With PBE, we obtain for VNbCN in #156 an energy of formation of -0.67 eV per atom.

With PBEsol, we obtain for ordered Ge0.75Si0.25 in #166 ((0001) plane strained biaxially by +2%) a strain normal to the (0001) plane of -0.777 %.

With r2SCAN, we obtain for CaTi2S4 in #74 a density of states within about 0.4 eV of the Fermi level of 0.404 states/eV per atom, a spin polarisation near the Fermi level of 95.99 % and a largest spin moment on one atom of 0.879 μB.

Calculations on ordered Hf0.5Zr0.5N in #123 (at 6 GPa) with rSCAN yield a density of states within about 0.2 eV of the Fermi level of 0.296 states/eV per atom and a mean Fermi velocity of 10.46 10⁵ m/s.

With PBEsol, we obtain for GaVC2 in #8 a hole mass (harmonic mean over directions) of 2.418 m_e.

Calculations on NaCl-type SrSe with PBEsol yield a shear modulus (Hill average) of 29.45 GPa, a Young's modulus (Hill average) of 72.92 GPa, an elastic constant C11 of 108.5 GPa, an elastic constant C12 of 15.39 GPa and an elastic constant C44 of 21.48 GPa.

With LDA, we obtain for ordered CrSe0.5Te0.5 in #31 (uniaxial strain ∥ [100]: +0.8%) a density of states within about 0.2 eV of the Fermi level of 0.688 states/eV per atom and a largest spin moment on one atom of 3.660 μB.

With PBEsol, we obtain for Cu3Ti-type Cu3Sn ((001) plane strained biaxially by -2.4%) a lattice constant a of 4.161 Å, a lattice constant b of 5.313 Å, a lattice constant c of 4.942 Å, a density of 9.403 g/cm³, a mean distance to the nearest neighbour of 2.584 Å and a shortest distance from Sn to its first shell of neighbours of 2.674 Å. Experiment gives Cu3Sn (Pmmn) a = 4.32, b = 5.49, c = 4.74 Å (diffraction, on the paper's own axes). Experiment gives unstrained Cu3Sn (orthorhombic Cu3Ti type, Pmmn) a density of 8.9 g/cm³.

Calculations on CaMnBi2 in #129 ((100) plane strained biaxially by +1.2%) with MACE-MPA-0 (machine-learned potential) yield an energy relative to the unstrained cell of 1.619 meV/atom and a mean in-plane stress, positive in tension of 0.755 GPa.

With r2SCAN, we obtain for Pd2As in Cmc21 a lattice constant a of 3.405 Å, a lattice constant b of 16.88 Å, a lattice constant c of 6.566 Å, a density of 10.13 g/cm³, a mean distance to the nearest neighbour of 2.504 Å and a shortest distance from As to its first shell of neighbours of 2.480 Å. Experimentally, it has a = 3.245, b = 16.844, c = 6.576 Å (diffraction, on the paper's own axes). Experimentally, Pd2As (palladoarsenide, P2/m) has a density of 10.42 g/cm³ (calculated from X-ray cell).

Calculations on CaIn2Si2 in #99 ((001) plane strained biaxially by +1%) with MACE-MPA-0 (machine-learned potential) yield an energy relative to the unstrained cell of 0.618 meV/atom and a mean in-plane stress, positive in tension of 0.311 GPa.

Calculations on Fe9CoPt2 in P2/m (+1.2% shear strain between [001] and [010]) with PBEsol yield a mean distance to the nearest neighbour of 2.458 Å, a shortest distance from Fe to its first shell of neighbours of 2.409 Å and a longest distance from Fe to its first shell of neighbours of 3.176 Å.